First-principles data

B2AsP in P-4m2 by HSE06 (remark: doubtful: it includes the strain energy of another functional's geometry) => E_mix (ref. BP and BAs, both F-43m) 16.12 meV per atom
BaMgLi2V2O8 in P-3 by LDA => calculated minimum direct band gap 3.954 eV
ZrNb4 in C2/m by PBEsol => cell volume per atom 18.3 Å³/atom
In4Se3S in R3m, under uniaxial strain of -0.5% in the [11-20] direction by r2SCAN+D3(BJ) => cell volume per atom 28.7 Å³/atom
RuAl7 in P-1 by PBEsol (remark: without LO-TO splitting) => highest phonon wavenumber at q = 0 (without LO–TO splitting) 380 cm⁻¹
VNi5 in P-62m by PBEsol => formation energy from the elements -0.16 eV atom⁻¹
hexagonal gallium(III) sulfide by r2SCAN => lowest zone-centre optic mode frequency (negative when imaginary) 45.09 cm⁻¹, mean electronic dielectric constant ε_∞ 5.461, direction-averaged n(0) 2.337, birefringence Δn (n_e − n_o) 0.030; vs experiment: Ga2S3 (β, monoclinic, Cc): size of the birefringence 0.0239 (single crystal); Ga2S3 (γ, F-43m): electronic permittivity 5.8 (298 K, infrared reflectivity)
Mg3IrAu2 in P4/mmm by MACE-MPA-0 (machine-learned potential) => c44 58.43 GPa, Poisson's ratio (Voigt–Reuss–Hill average) 0.333, longitudinal wave speed c_L in a polycrystal 3.614 km s⁻¹, polycrystalline transverse sound velocity 1.810 km s⁻¹, elastic Debye temperature θ_D 235.7 K
AlGa2N3 in Imm2 by r2SCAN => calculated minimum direct band gap 2.936 eV; vs experiment: AlGa2N3 (alloy, P63mc): band gap 4.09 eV (film, photoluminescence peak)
La2CoNiO6 in R-3 by optB88-vdW => net magnetic moment μ 0.22 μB per atom
Ga4Al2SbAs5 in C2 by HSE06 (remark: doubtful: the cell and its end members may not have kept one structure) => E_mix (ref. Ga2AlSb3 and Ga2AlAs3, both F222) 12.51 meV per atom
YNbO4 in P2/c by PBEsol => incompressibility 161 GPa
Ta5NbC4 in P4/m, at 1.5 GPa by r2SCAN => cell volume per atom 12.0 Å³/atom
MgZn3Se4 in Pm by r2SCAN+D3(BJ)-ATM => lowest zone-centre optic mode frequency (negative when imaginary) 51.79 cm⁻¹, mean electronic dielectric constant ε_∞ 5.729, direction-averaged n(0) 2.393
Li2AgAsS4 in I-42m, under biaxial strain of +3% in the (100) plane by HSE06 => calculated band gap 2.55 eV
MgSrF2 in R-3m by vdW-DF3-opt1 => formation energy from the elements -2.48 eV atom⁻¹